## Ga₄Na₉ in Cmcm, No. 63, -4.5% biaxial strain in (001), no Poisson relaxation
r²SCAN results
calculated band gap: 0.00 eV

## NiPtFe₂ in P2/m, No. 10
PET-OMat-S (machine-learned potential) results
lowest optical phonon at the zone centre (negative if imaginary): 89.56 cm⁻¹

## Au4InSb in F-43m, at 8 GPa
GGA-PBEsol results
lattice constant a: 7.704 Å
density: 14.88 g/cm³
mean distance to the nearest neighbour: 2.880 Å
shortest distance from Sb to its first shell of neighbours: 3.194 Å
longest distance from Sb to its first shell of neighbours: 3.336 Å
change in volume: -5.527 %

## Ni21Pb2C6 in Fm-3m
GGA-PBE results
lattice constant a: 10.55 Å

## ε-Ti₂N
GGA-PBE results
lattice constant a: 4.954 Å
lattice constant c: 3.035 Å
density: 4.892 g/cm³
mean distance to the nearest neighbour: 2.080 Å
expt.: a = 4.945, c = 3.034 Å (database), density = 4.91 g/cm³ (X-ray density)

## ordered Ta₀.₅Nb₀.₅N in P6̄m2, No. 187
GGA-PBE results
volume: 10.7 Å³/atom

## CdI2-type PtSe₂, under biaxial strain of -1.2% in the (0001) plane
r2SCAN+rVV10 results
remark: doubtful: it relaxed to a cell whose proportions differ from the given one's by over 8%
calculated smallest direct gap: 0.554 eV

## Co₂Mn₃O₅ in R3̄m, No. 166, -2.25% biaxial strain in (112̄0), no Poisson relaxation
GGA-PBE results
mean distance to the nearest neighbour: 2.103 Å
shortest distance from Mn to its first shell of neighbours: 2.083 Å
longest distance from Mn to its first shell of neighbours: 2.215 Å